{"compound": "FeMnAs", "space_group": "P4/nmm", "system": "(001) in-plane biaxial strain of +1.5%", "method": "PET-OMat-S (machine-learned potential)", "mean atomic volume [Å³ per atom]": 13.9, "experiment": "unstrained FeMnAs (P4/nmm): volume = 14.00 Å³/atom (diffraction)"}
{"compound": "MoTiN", "space_group": "Imma", "system": "[010] axis strained uniaxially by -1%", "method": "PET-OMAD-S (machine-learned potential)", "mean atomic volume [Å³ per atom]": 11.7}